crystal, space group, case, method, remark, result, measured
Hf1 Pt1 Se6 Ti1, P3m1, -, PBE+D3(BJ), -, average DOS within approximately ±0.2 eV of the Fermi level 0.226 states/eV per atom, -
WNbS3Te, P3m1, -, PBE+D3(BJ), doubtful, "density 7.171 g/cc; c-axis length 12.65 Å; ⟨d_NN⟩ (Nb site, 6-fold coordination) 2.625 Å", -
YAlP2, P3m1, -, LDA, -, computed E_gap 1.21 eV, -
Al1 O3 V1, R32, "+3% uniaxial strain along [11-20], other dimensions held", revPBE, -, net magnetic moment μ 0.40 μB/atom, -
Ba1 O6 Pb1 Ti2, Pmm2, -, SCAN, -, computed min. direct gap 2.592 eV, -
O4 V1 W1, P2_1/c, -0.8% biaxial strain in the (010) plane, PBE, -, maximum first-shell W–neighbour separation r_max 1.981 Å; lattice strain perpendicular to the (010) planes 0.936 %, -
ScNbO4 (scandium niobate), P2_1, -, PBE, -, computed min. direct gap 2.770 eV, "ScNbO4 (monoclinic wolframite-type, P2/c): band gap = 4.8 eV (powder, UV-vis diffuse reflectance)"
ordered Hf0.25Ti0.75O2, C2/m, "+3.6% biaxial strain in the (001) plane, other dimensions held", PBE, -, computed min. direct gap 1.750 eV, -